{"compound": "Mg4TbNi", "space_group": "#189", "method": "DFT (PBE)", "lattice constant a [Å]": 10.11, "lattice constant c [Å]": 4.335}
{"compound": "BaSrZr2O6", "space_group": "#25", "system": "-1.5% uniaxial strain parallel to [010]", "method": "DFT (PBEsol)", "lattice constant a [Å]": 4.167, "lattice constant b [Å]": 8.181, "lattice constant c [Å]": 4.192, "density [g/cm³]": 5.849, "mean distance to the nearest neighbour [Å]": 2.198, "shortest distance from Sr to its first shell of neighbours [Å]": 2.692}
{"compound": "Sr4MoFe3O12", "space_group": "#123", "system": "+3% uniaxial strain parallel to [100]", "method": "DFT (PBEsol)", "density of states within about 0.4 eV of the Fermi level [states/eV per atom]": 0.295, "spin polarisation near the Fermi level [%]": -38.07, "largest spin moment on one atom [μB]": 3.221, "uniaxial stress, positive in tension [GPa]": 6.464}
{"compound": "MnNiAgGa", "space_group": "#99", "method": "DFT (PBE)", "magnetic moment [μB per atom]": 0.79}
{"compound": "cubic barium zirconate", "space_group": "#221", "system": "-1.5% equibiaxial strain in (001)", "experiment": "unstrained BaZrO3 (Pm-3m): volume 14.73 Å³/atom (diffraction)", "method": "DFT (PBEsol)", "volume [Å³ per atom]": 14.6}
{"compound": "Mo4Te3", "space_group": "#166", "method": "r2SCAN+rVV10+SOC", "density of states within about 0.2 eV of the Fermi level [states/eV per atom]": 0.722}
{"compound": "tetragonal barium carbide", "method": "DFT (PBEsol)", "volume [Å³ per atom]": 22.2}
{"compound": "SiPBr", "space_group": "#46", "system": "+3% uniaxial strain parallel to [001]", "method": "PET-OMAD-S+D3(BJ) (machine-learned potential)", "volume [Å³ per atom]": 24.2}
{"compound": "B4 zinc oxide", "experiment": "transverse speed of sound 2945 m/s (wurtzite), Debye temperature 419 K (298 K, from elastic constants, sound velocities)", "method": "PBE+D3(BJ)", "transverse speed of sound in a polycrystal [km/s]": 2.648, "elastic Debye temperature [K]": 387.5}
{"compound": "ZrTi2NiSi4", "space_group": "Pm", "method": "DFT (PBEsol)", "volume [Å³ per atom]": 15.1}
{"compound": "Co3Ni4Cu", "space_group": "#99", "system": "-2% uniaxial strain parallel to [100]", "method": "DFT (PBE)", "lattice constant c [Å]": 14.41, "density [g/cm³]": 9.034, "mean distance to the nearest neighbour [Å]": 2.440, "shortest distance from Co to its first shell of neighbours [Å]": 2.440, "longest distance from Co to its first shell of neighbours [Å]": 2.575, "mean transverse strain [%]": 0.572}
{"compound": "Sc2F3Br3", "space_group": "#146", "method": "vdW-DF-cx", "formation energy [eV per atom]": -3.16}
{"compound": "graphite (carbon)", "space_group": "#194", "system": "-1% equibiaxial strain in (0001)", "method": "rev-vdW-DF2", "strain normal to the (0001) plane [%]": -0.205}
{"compound": "Sn3C2Ge", "space_group": "#119", "system": "+1% uniaxial strain parallel to [110]", "method": "PBE+D3(BJ)", "theoretical band gap [eV]": 0.00}
{"compound": "InGaN2", "space_group": "#156", "system": "+1.5% equibiaxial strain in (10-10)", "method": "DFT (PBEsol)", "energy relative to the unstrained cell [meV/atom]": 5.073, "mean in-plane stress, positive in tension [GPa]": 4.241}
{"compound": "Sr4Mn5As5", "space_group": "#38", "method": "DFT (PBE)", "magnetic moment [μB per atom]": 1.04}
{"compound": "CdZnPt2F12", "space_group": "#2", "method": "DFT (PBE)", "volume [Å³ per atom]": 14.0}
{"compound": "beta-BaZn2P2", "method": "RPBE", "remark": "doubtful", "density of states within about 0.2 eV of the Fermi level [states/eV per atom]": 0.032}
{"compound": "SnSi3O8", "space_group": "#160", "system": "at a pressure of 7.5 GPa", "method": "DFT-LDA", "volume [Å³ per atom]": 18.2}
{"compound": "vacancy-ordered double perovskite cesium tin(IV) iodide", "method": "HSE06@PBE", "theoretical band gap [eV]": 0.96}
{"compound": "InAlP2", "space_group": "#46", "method": "SevenNet-l3i5 (machine-learned potential)", "formation energy [eV per atom]": -0.43}
{"compound": "tellurium-I", "system": "at a pressure of 8 GPa", "method": "PBE+D3(BJ)", "remark": "doubtful", "lowest optical phonon at the zone centre (negative if imaginary) [cm⁻¹]": 54.85}
{"compound": "AlBAs2", "space_group": "#187", "method": "DFT-LDA", "volume [Å³ per atom]": 21.3}
{"compound": "Hf4TiSnSi2O16", "space_group": "#115", "method": "DFT-LDA", "electron effective mass [electron masses]": 0.72}